Simulation summary

Ge6SeTe5 [Cm, monoclinic], (001) biaxial strain, ε = -1% by r2SCAN meta-GGA => volume 27 Å3/atom
strontium tin oxide [Imma, orthorhombic] by DFT (PBEsol) => volume 13 Å3/atom [observed: SrSnO3 (Pnma): volume = 13.07 Å³/atom (diffraction)]
ordered Sr0.5Ca0.5Te [P4/mmm, tetragonal] by PET-OMat-S (machine-learned potential) => volume 36 Å3/atom
B2 TiRu [Pm-3m], +3% uniaxial strain along [001] by DFT (PBEsol) => volume 14 Å3/atom [observed: unstrained TiRu (Pm-3m): volume = 14.42 Å³/atom (diffraction)]